Computed values

(100) C₆O₂F₄ surface (P2₁/c)
functional: r2SCAN+rVV10
surface energy γ: 0.1 J/m^2

brownmillerite Ca₂Al₂O₅
functional: r2SCAN+rVV10
K_0: 159 GPa

Fe5Al4 (I4/mmm)
functional: DFT-r2SCAN
atomic volume: 13 Å^3/atom

Cd₃Zn₂TeSe₄ (P1)
functional: HSE06+D3
calculated minimum direct energy gap: 1.81 eV
calculated E_gap with SO coupling: 1.65 eV
calculated density: 5.75 g/cm³
energy relative to the most stable decomposition products: 18 meV/atom

Li₂PbF₆ (P3̄1m)
functional: DFT-HSE06
calculated minimum direct energy gap: 5.46 eV

MoBrCl₃ (C2/m)
functional: r2SCAN+D4
chain–chain binding energy E_bind: 139 meV/Å
energy of the isolated chain relative to the most stable bulk phase: 165 meV/Å

Ag₂InGaTe₂Se₂ (C2)
functional: a photovoltaic cell's simulation (drift-diffusion, with HSE06's gap and AMSET on r2SCAN's bands)
power conversion efficiency under lamp illumination: 5.67 %
fill factor (FF) under the lamp: 54 %
short-circuit photocurrent normalised to incident optical power from the lamp: 451 mA/W
open-circuit voltage (V_OC) under the lamp: 0.23 V

Li₃V₅O₈ (R3̄m)
functional: DFT-r2SCAN
net spin moment: 0.1 μB per atom

Au₂ZnGa₂ (P6₃/mmc)
functional: DFT-r2SCAN
calculated density: 10.71 g/cm³
energy relative to the most stable decomposition products: 37 meV/atom
cohesion energy: 2.99 eV per atom
density of states at the Fermi energy: 0.32 per eV per atom

NaNi₄H₈ (C2/m)
functional: DFT-r2SCAN
remark: the crystal is unstable
H₂ release energy: -0.08 eV per molecule

(112) Mn₃Co₄Al surface (I4/mmm)
functional: DFT-r2SCAN
work function φ: 4.1 eV

Rb2TeBr6 (I4/m)
functional: DFT-r2SCAN
calculated energy gap: 2.3 eV
observed: Rb2TeBr6 (Fm-3m): optical gap 2.07 eV (powder, UV-visible absorption edge)